Simulation summary

According to GGA-PBEsol, tetragonal HfAsP (space group #129) (remark: without LO-TO splitting) has a highest optical phonon frequency at Γ of 335 1/cm.
According to GGA-PBEsol, orthorhombic Co-Ni compound Co4Ni3 (space group #71) (remark: without LO-TO splitting) has a highest optical phonon frequency at Γ of 282 1/cm.
According to MACE-MPA-0 (machine-learned potential), orthorhombic La-Au-Zn compound LaAuZn2 (space group #63) (remark: without LO-TO splitting) has a highest optical phonon frequency at Γ of 164 1/cm.
According to PET-OMAD-S (machine-learned potential), monoclinic Ba2CN2I2 (space group #12) (remark: without LO-TO splitting) has a highest optical phonon frequency at Γ of 1941 1/cm.
At the GGA-PBEsol level, rhombohedral Mg-Cu-Zn compound Mg4Cu2Zn (space group #166) (remark: without LO-TO splitting) shows a highest optical phonon frequency at Γ of 279 1/cm.
At the LDA level, orthorhombic Ga3PAsSb (space group #36) (remark: without LO-TO splitting) shows a highest optical phonon frequency at Γ of 361 1/cm.
According to GGA-PBEsol, LiNbO3-type magnesium titanate (remark: without LO-TO splitting) has a highest optical phonon frequency at Γ of 782 1/cm. Measurements on MgTiO3 (R-3) find a highest zone-centre phonon of 714 cm⁻¹ (powder, 293 K, Raman spectroscopy).
At the GGA-PBEsol level, trigonal rubidium mercury bismuth bromide RbHgBiBr6 (space group #149) (remark: without LO-TO splitting) shows a highest optical phonon frequency at Γ of 152 1/cm.
At the MEAM (force field) level, rhombohedral Mn-Fe compound Mn3Fe4 (space group #160) (remark: not the ground state; without LO-TO splitting) shows a highest optical phonon frequency at Γ of 244 1/cm.
At the SevenNet-l3i5+D3(BJ) (machine-learned potential) level, orthorhombic Te2SeO7 (space group #31) (remark: without LO-TO splitting) shows a highest optical phonon frequency at Γ of 852 1/cm.
At the MACE-MPA-0+D3(BJ) (machine-learned potential) level, trigonal YSiTe3 (space group #162) (remark: without LO-TO splitting) shows a highest optical phonon frequency at Γ of 499 1/cm.
At the SevenNet-0 (machine-learned potential) level, CoPtCu (space group P4mm) (remark: without LO-TO splitting) shows a highest optical phonon frequency at Γ of 236 1/cm.